Q: What does PET-MAD-S 1.6 (machine-learned potential) give for Cu4Al3 (R3, No. 146)?
A: The isotropic shear modulus μ (Hill approximation) is 30.40 GPa, the polycrystalline Young's modulus (Hill) is 83.85 GPa, the elastic modulus C11 is 162.6 GPa, the elastic modulus C12 is 85.83 GPa, the elastic modulus C13 is 90.73 GPa and the elastic modulus C33 is 180.2 GPa.

Task: estimate the HSE06 result for a neutral H interstitial in Ti8AlC4 (C2/m) (26-atom cell).
Answer: density of states N(E) averaged over approximately E_F ± 0.4 eV 0.384 states/eV per atom

Q: What does HSE12s give for Y3ZnGa2 (P4/mmm) (remark: doubtful)?
A: The density of states N(E) averaged over approximately E_F ± 0.2 eV is 0.415 states/eV per atom.

Task: estimate the rVV10 result for MnGeTe3 (R-3).
Answer: compression modulus 32 GPa

Task: estimate the PBEsol result for Al5N2PSbAs (Cm, No. 8).
Answer: density of states N(E) averaged over approximately E_F ± 0.4 eV 0.177 states/eV per atom

Q: What does HSE06 give for the (100) surface of LiBaGaP2 (C2/m, No. 12) (5.4 Å thin film)?
A: The EA is 2.5 eV.

Task: estimate the LDA result for the (110) surface of VPtGa (I4mm, No. 107) (9.8 Å thin film) (remark: doubtful: it includes the strain energy of another functional's geometry).
Answer: E_surf 2.1 J m-2

Task: estimate the LDA result for the neutral Pd self-interstitial (Pd_i) in IrPd3Ni4Si8 (Cm, No. 8) (32 atoms per supercell).
Answer: density of states N(E) averaged over approximately E_F ± 0.4 eV 0.290 states/eV per atom

Task: estimate the LDA result for the (100) surface of HgZn2S3 (Imm2) (3.9 Å film).
Answer: ionization potential 6.2 eV

Task: estimate the SevenNet-l3i5 (machine-learned potential) result for Ag4Cu5 (P3m1, No. 156).
Answer: ΔE_f 0.1 eV atom⁻¹

Q: What does HSE06 give for the (001) surface of Au2Ag8In (C2/m) (18.7 Å film)?
A: The computed band gap is 0.0 eV.

Q: What does HSE06 give for the (110) surface of perite (PbBiO2Cl) (5.1 Å thin film)?
A: The computed direct band gap is 3.917 eV.
Experimentally, PbBiO2Cl (Cmcm) has an optical gap of 2.45 eV (at an unstated temperature, by diffuse reflectance, on a powder).

Q: What does HSE06 give for a neutral missing P atom (VP) (next to 3 Ca and 4 Mg) in CaMg5P4 (P-3m1, No. 164) (40 atoms per supercell)?
A: The computed energy gap between occupied and unoccupied states is 0.000 eV.

Task: estimate the optB86b-vdW result for a neutral Al-on-Pt antisite in CaPtPdAl2 (P4/nmm) (40-atom cell, from the pure elements) (remark: doubtful: it includes the strain energy of another functional's geometry).
Answer: E_form 2.4 eV

Q: What does r2SCAN give for SrPt3Ga2 (P6/mmm, No. 191)?
A: The average volume per atom is 18 Å³/atom.

Q: What does PET-OMat-S (machine-learned potential) give for Te substituting for S in ZrPS (C2/m) (1 in 10)?
A: The substitutional energy is 1.8 eV.

Q: What does r2SCAN give for the (100) surface of Ba2SnBi2 (Cmc21, No. 36) (7.0 Å thin film)?
A: The computed direct band gap is 0.256 eV.

Task: estimate the HSE06 result for the (100) surface of Pd2AuAg2In2 (C2/m, No. 12) (4.6 Å thin film) (remark: doubtful: it includes the strain energy of another functional's geometry).
Answer: E_surf 0.9 J m-2

Task: estimate the HSE06 result for a neutral Mg-on-In antisite defect (MgIn) in Mg9In4 (I4/m, No. 87) (39 atoms per supercell).
Answer: density of states N(E) averaged over approximately E_F ± 0.4 eV 0.342 states/eV per atom

Task: estimate the r2SCAN result for Cd on the Na site (CdNa) in NaBa3BiO6 (R-3c, No. 167) (1/4 substitution).
Answer: computed widest gap in the density of states around E_F 2.235 eV and computed energy gap between occupied and unoccupied states 0.000 eV

Q: What does rVV10 give for a sheet of W4SnS10 (Cm) (1 layer)?
A: The ΔE_f is -0.6 eV atom⁻¹.

Q: What does MACE-MPA-0+D3(BJ) (machine-learned potential) give for Sc8Se6Te3S3 (P2/m)?
A: The ΔE_f is -1.6 eV atom⁻¹.

Task: estimate the PET-OMAD-S (machine-learned potential) result for a neutral missing Lu atom (VLu) in LuAg4 (C2/m, No. 12) (supercell of 30 atoms, under silver-rich conditions).
Answer: E_form 1.3 eV

Task: estimate the r²SCAN+D4 result for Zn3SSe2 (I-4m2, No. 119).
Answer: computed direct band gap 1.986 eV